Calculated properties

With r²SCAN+D4, we obtain for C11H20N2O3 (P1) (pressure: 2 GPa) an average volume per atom of 7.4 Å3/atom. When C11H20N2O3 (P1) at ambient pressure is measured, the volume is 8.64 Å³/atom (298 K, diffraction).